{"compound": "B2F2O7P2", "space_group": "R-3, #148", "method": "DFT-r2SCAN", "remark": "without LO-TO splitting", "top zone-centre optical mode [cm-1]": 1220}
{"compound": "AsHfLiO5", "space_group": "Pnma, #62", "method": "r2SCANh", "remark": "without LO-TO splitting", "top zone-centre optical mode [cm-1]": 968}
{"compound": "BeGaHfN3", "space_group": "Cc, #9", "method": "DFT-r2SCAN", "remark": "without LO-TO splitting", "top zone-centre optical mode [cm-1]": 717}
{"compound": "Re3Si4Te3", "space_group": "Im-3m, #229", "method": "HSEsol", "remark": "without LO-TO splitting", "top zone-centre optical mode [cm-1]": 391}
{"compound": "Ga2O3", "space_group": "Cmc2_1, #36", "method": "DFT-r2SCAN", "remark": "without LO-TO splitting", "top zone-centre optical mode [cm-1]": 887, "observed": "Ga2O3 (beta, monoclinic, C2/m): highest zone-centre phonon = 767.3 cm⁻¹ (293 K, polarized micro-Raman)"}
{"compound": "O8Sr2Ti3", "space_group": "Cmm2, #35", "method": "DFT-r2SCAN", "remark": "without LO-TO splitting", "top zone-centre optical mode [cm-1]": 780}
{"compound": "O13Ti5W", "space_group": "C2, #5", "method": "DFT-HSE06", "remark": "without LO-TO splitting", "top zone-centre optical mode [cm-1]": 993}
{"compound": "Na4Sb3Se8Y", "space_group": "R-3m, #166", "method": "DFT-r2SCAN", "remark": "without LO-TO splitting", "top zone-centre optical mode [cm-1]": 203}
{"compound": "NaSbSe2", "space_group": "Fd-3m, #227", "method": "DFT-r2SCAN", "remark": "without LO-TO splitting", "top zone-centre optical mode [cm-1]": 186}
{"compound": "Cs2CdZnAu2Te4", "space_group": "C222", "method": "r2SCANh", "remark": "without LO-TO splitting", "top zone-centre optical mode [cm-1]": 193}
{"compound": "Mn2TiO6", "space_group": "C2/m", "method": "PBEsol+U", "remark": "without LO-TO splitting", "top zone-centre optical mode [cm-1]": 783}
{"compound": "STe2Zn3", "space_group": "Cc, #9", "method": "r2SCANh", "remark": "without LO-TO splitting", "top zone-centre optical mode [cm-1]": 293}
{"compound": "CsS4SiSm", "space_group": "P2_12_12_1, #19", "method": "HSEsol", "remark": "without LO-TO splitting", "top zone-centre optical mode [cm-1]": 579}
{"compound": "Fe4O9W", "space_group": "P-1, #2", "method": "r2SCAN+U", "remark": "without LO-TO splitting", "top zone-centre optical mode [cm-1]": 886}
{"compound": "3R-AgO2Sc", "method": "r2SCANh", "remark": "without LO-TO splitting", "top zone-centre optical mode [cm-1]": 650}
{"compound": "AgIr3S6", "space_group": "C2/m, #12", "method": "DFT-HSE06", "remark": "without LO-TO splitting", "top zone-centre optical mode [cm-1]": 456}